First-principles data

Q: What does HSE06 give for rhombohedral Ag3VS3Te in No. 160 (remark: doubtful)?
A: The electron effective mass is 4.10 electron masses.

Task: estimate the PBEsol result for tetragonal Cs4RbAgO2Se in No. 123.
Answer: electron effective mass 0.47 electron masses

Q: What does r²SCAN give for rhombohedral Na4CuBr5 in No. 160?
A: The electron effective mass is 0.40 electron masses.

Q: What does r²SCAN give for TeO3 in R-3c (-2.4% uniaxial strain along [0001], other dimensions held)?
A: The electron effective mass is 0.52 electron masses.

Task: estimate the r2SCAN+rVV10 result for tetragonal Nb9AsO25 in No. 85 ([110] axis strained uniaxially by +3%) (remark: doubtful).
Answer: electron effective mass 1.09 electron masses

Task: estimate the rVV10 result for C10H14O4Pt in P-1 (at 6 GPa) (remark: doubtful).
Answer: electron effective mass 1.93 electron masses

Q: What does rVV10 give for triclinic C27H22N2O in No. 2?
A: The electron effective mass is 2.62 electron masses.

Q: What does r2SCAN+rVV10 give for face-centered cubic Ar?
A: The electron effective mass is 0.54 electron masses.
In experiments on Ar (Fm-3m), the electron mass is 0.45 m_e (solid, from Wannier series of CH3I impurity, impurity exciton spectra).

Q: What does r2SCAN+D4 give for C2H12N12O4 in C2/c (at 3 GPa)?
A: The electron effective mass is 7.10 electron masses.

Task: estimate the r2SCAN+rVV10 result for hexagonal ordered Ga0.5Al0.5Se in No. 187.
Answer: electron effective mass 0.57 electron masses

Task: estimate the r2SCAN+rVV10 result for monoclinic C10H8N2S2 in No. 14 (at a pressure of 4.5 GPa) (remark: doubtful).
Answer: electron effective mass 1.01 electron masses

Q: What does HSE06 give for monoclinic BaMg2Si2O7 in No. 15 ([100] axis strained uniaxially by +2%)?
A: The electron effective mass is 0.42 electron masses.

Task: estimate the r²SCAN result for orthorhombic BaCu2TiS4 in No. 23.
Answer: electron effective mass 1.02 electron masses

Task: estimate the PBEsol result for orthorhombic Ga2Al2AsSb3 in No. 42 (Amm2 ordering) (remark: doubtful: the gap is so narrow that the bands may be inverted).
Answer: electron effective mass 0.11 electron masses

Task: estimate the PBEsol result for rhombohedral Al5Ga2P6As in No. 160 (at a pressure of 4 GPa).
Answer: electron effective mass 0.32 electron masses

Q: What does r²SCAN give for monoclinic YAgSSe in No. 4 (at a pressure of 6 GPa)?
A: The electron effective mass is 0.54 electron masses.

Task: estimate the HSE06 result for rhombohedral KAg2PCl6 in No. 146 (+1% (0001) biaxial strain).
Answer: electron effective mass 0.96 electron masses

Task: estimate the HSE06 result for wurtzite ZnTe (+3% (11-20) biaxial strain).
Answer: electron effective mass 0.11 electron masses
Experiment gives unstrained ZnTe (F-43m) an electron mass of 0.13 m_e.

Q: What does r²SCAN give for monoclinic K4CuAgSbBi in No. 8 ([001] axis strained uniaxially by +0.5%)?
A: The electron effective mass is 0.33 electron masses.

Task: estimate the PBEsol result for cubic Cs6TaNbPo8 in No. 215.
Answer: electron effective mass 0.78 electron masses

Q: What does PBEsol give for rhombohedral Mg3Be4S3Te4 in No. 160 (remark: doubtful)?
A: The electron effective mass is 0.40 electron masses.

Task: estimate the PBEsol result for hexagonal Ga4SiC4 in No. 186 (+0.75% (0001) biaxial strain).
Answer: electron effective mass 0.27 electron masses

Q: What does MS-B86bl give for tetragonal Sn2SeO5 in No. 114?
A: The electron effective mass is 1.51 electron masses.

Task: estimate the r²SCAN result for monoclinic Al8C2S7O in No. 8.
Answer: electron effective mass 0.34 electron masses

Q: What does r²SCAN give for trigonal Pb5CdSe3Te3 in No. 156?
A: The electron effective mass is 0.19 electron masses.

Q: What does PBEsol give for Cd5Be3S7Te in Cm (-3% uniaxial strain along [010])?
A: The electron effective mass is 0.19 electron masses.

Q: What does rVV10 give for triclinic C14H12O8S4 in No. 2 (remark: doubtful)?
A: The electron effective mass is 3.22 electron masses.

Q: What does PBEsol+D3(BJ) give for tetragonal BiOBr in No. 129 (-1.5% (001) biaxial strain)?
A: The electron effective mass is 0.35 electron masses.

Task: estimate the SOGGA result for tetragonal In4C2SSe in No. 82.
Answer: electron effective mass 0.06 electron masses

Task: estimate the SCAN result for alpha-CsPbBr3 ([110] axis strained uniaxially by +0.5%).
Answer: electron effective mass 0.22 electron masses

Task: estimate the rVV10 result for triclinic C5H6N2O4 in No. 2 (at a pressure of 1.5 GPa) (remark: doubtful).
Answer: electron effective mass 2.77 electron masses

Task: estimate the WC result for cubic LiBC4N4 in No. 215.
Answer: electron effective mass 3.40 electron masses